[TM] Y4SiPSe2 in P2/m: atomic volume = 23.6 Å³/atom
[MACE-MPA-0 (machine-learned potential)] Ni4CoSc5 in P4/mmm: atomic volume = 15.8 Å³/atom
[r²SCAN+SOC] GaZnNb in P4/nmm: atomic volume = 15.5 Å³/atom
[MACE-MPA-0 (machine-learned potential)] Ca4Cu8SiGeAs6 in I-42m: atomic volume = 17.8 Å³/atom
[MACE-MPA-0 (machine-learned potential)] MoPd3Rh5 in Imm2: atomic volume = 14.7 Å³/atom
[HSE06] Pb2Sn2SeTe3 in Cmmm: atomic volume = 32.4 Å³/atom
[MEAM (force field)] NiCo2Fe3 in P3m1 (remark: not the ground state): atomic volume = 11.4 Å³/atom
[PBEsol] Cu5Ni6Ta in P2/m: atomic volume = 11.3 Å³/atom
[r²SCAN] Pt2BaAs in Fddd: atomic volume = 27.7 Å³/atom
[PBEsol] GaTi in I4_1/amd: atomic volume = 16.0 Å³/atom
[r²SCAN+SOC] Ga3ZnY in I4mm: atomic volume = 18.5 Å³/atom
[PET-OMat-S+D3(BJ) (machine-learned potential)] Bi2Sb4SeTe8 in Cm: atomic volume = 32.0 Å³/atom
[PBEsol] VMgO3 in Cmcm: atomic volume = 13.9 Å³/atom [experiment: VMgO3 (Cmmm): volume 13.88 Å³/atom (diffraction)]
[MS2] A15 W3Si: atomic volume = 14.5 Å³/atom
[r²SCAN] WV4 in R-3m: atomic volume = 13.8 Å³/atom
[r²SCAN] Ga2MgS2Se2 in P1: atomic volume = 23.9 Å³/atom
[SCAN+rVV10] LiCuAlGaSe4 in I-4: atomic volume = 21.9 Å³/atom
[PBEsol] ZrMgK2S4 in P2/m: atomic volume = 22.5 Å³/atom
[HISS] Ag3Ti2 in I4/mmm: atomic volume = 17.9 Å³/atom
[PBEsol] Ag2GeS3 in Cmc2_1: atomic volume = 21.6 Å³/atom [experiment: volume 22.06 Å³/atom (diffraction)]
[r²SCAN] IrY3O in Cmcm: atomic volume = 20.3 Å³/atom
[PBEsol] AlZn3La in I4mm: atomic volume = 19.2 Å³/atom
[HSE06] SnCaSr2Te4 in P2/m: atomic volume = 35.2 Å³/atom
[r²SCAN] Pt: atomic volume = 15.3 Å³/atom [experiment: volume 15.08 Å³/atom (diffraction)]
[PBEsol] In2PdSc in Cmcm: atomic volume = 20.1 Å³/atom
[HSE06] InCrO3 in Pnma (remark: not the ground state): atomic volume = 10.4 Å³/atom
[SevenNet-0 (machine-learned potential)] Rh6TiHf3Y2 in I4mm: atomic volume = 18.2 Å³/atom
[TPSS] MoGe2 in Pnma: atomic volume = 15.8 Å³/atom [experiment: volume 15.65 Å³/atom (diffraction)]
[MACE-MPA-0 (machine-learned potential)] CdS in Cmc21: atomic volume = 26.3 Å³/atom [experiment: CdS (F-43m): volume 24.81 Å³/atom (diffraction)]
[r²SCAN] Nb2Zr2C3 in C2/m: atomic volume = 13.8 Å³/atom
[PET-OMAD-S (machine-learned potential)] Na3GaH6 in Fm-3m: atomic volume = 11.7 Å³/atom
[EAM (force field)] AuCo8 in I4/mmm: atomic volume = 11.8 Å³/atom